{"compound": "double perovskite Cs2InBiBr6", "space_group": "Fm-3m", "method": "r2SCAN meta-GGA", "volume per atom [Å³/atom]": 41.2}
{"compound": "hexagonal close-packed Ir", "system": "-3% biaxial strain in the (0001) plane", "method": "MEAM (force field)", "volume per atom [Å³/atom]": 13.5, "experiment": "unstrained Ir (Fm-3m): volume 14.15 Å³/atom (diffraction)"}
{"compound": "Li3Ni3OF7", "space_group": "R3m", "method": "PBE+U", "enthalpy of formation [eV atom⁻¹]": -2.52}
{"compound": "MoAl", "space_group": "Cmmm", "method": "DFT (PBE)", "D(E) averaged from about 0.2 eV below to about 0.2 eV above EF [states/eV per atom]": 0.570, "avg. Fermi velocity vF [10⁵ m/s]": 5.978}